Simulation summary

compound, space group, system, method, remark, result, expt.
zirconium orthogermanate, I4_1/a, "Fe incorporated on the Ge sublattice (Fe_Ge), 1/8 substitution", DFT (r2SCAN), -, a 4.884 Å; c-axis length 10.57 Å; average of the 4 shortest interatomic distances from the doping site 1.794 Å; ΔV_atom/V_atom 0.277 %, -
BaSr4Ca, P4/mmm, "(101) surface, 13.3 Å slab", hybrid DFT (HSE06), -, workfunction 2.50 eV, -
Sn3SiGe, R3m, -, DFT (r2SCAN), -, atomic volume 29.4 Å³ per atom, -
Ge6Si5C3, Cm, "B incorporated on the C sublattice (B_C) (next to 4 Ge), 1/6 substitution", GFN1-xTB (tight binding), -, average DOS within approximately ±0.4 eV of the Fermi level 0.175 states/eV per atom, -
LaPdGe2, Cmcm, -, optB88-vdW, -, average DOS within approximately ±0.4 eV of the Fermi level 0.436 states/eV per atom, -
Cr3Pt5, Cmmm, -, DFT (r2SCAN), -, a 7.495 Å; b-axis lattice constant 7.938 Å; c-axis length 3.986 Å; density 15.84 g/cm3; mean nearest-neighbour distance 2.685 Å; average distance from Pt to its 12 nearest neighbors 2.763 Å, -
MoSSe, Pnnm, -, PBEsol+DMFT, -, computed electronic band gap 0.97 eV, "MoSSe (Janus 1H monolayer, P3m1): optical gap 1.75 eV (monolayer, 77 K, photoluminescence)"
Ba2MgF6, -, "(100) film, about 8 Å thick (on the ordered crystal's own axes), with Br for the outermost F", hybrid DFT (HSE06), -, ionization potential 7.36 eV, -
WMoS4, Pc, -, PET-MAD-S 1.6+D3(BJ) (machine-learned potential), -, atomic volume 17.8 Å³ per atom, -
LiAgC2, P-6m2, "(11-20) surface, 9.4 Å film", r²SCAN+rVV10, doubtful: it includes the strain energy of another functional's geometry, surface energy σ 0.43 J/m^2, -
Hf5S8Se2, C2/m, "2D form, layer count 1", rVV10, -, ionization potential 6.22 eV, -
In4PAsSb2, Amm2, "Te incorporated on the As sublattice (Te_As), 1/4 substitution", DFT (r2SCAN), -, a 4.503 Å; b-axis lattice constant 8.943 Å; c-axis length 12.60 Å; average of the 4 shortest interatomic distances from the doping site 2.944 Å; ΔV_atom/V_atom 2.238 %, -
TaSn2, P6_422, "(0001) surface, 9.8 Å slab", DFT (r2SCAN), -, workfunction 4.30 eV, -
Zr2Fe3Ge, P63/mmc, "Al substituting for Ge, 1 in 6", DFT (r2SCAN), -, average DOS within approximately ±0.4 eV of the Fermi level 0.511 states/eV per atom; spin polarisation near the Fermi level -6.36 %; total spin moment per cell 26.99 μB; highest spin moment of any atom 2.349 μB, -
Al3PAs2, C2, -, MACE-MPA-0 (machine-learned potential), without LO-TO splitting, top zone-centre optical mode 388 cm⁻¹, -
Hf2PdZnGe2, Pmc21, -, DFT (PBEsol), -, average DOS within approximately ±0.4 eV of the Fermi level 0.511 states/eV per atom, -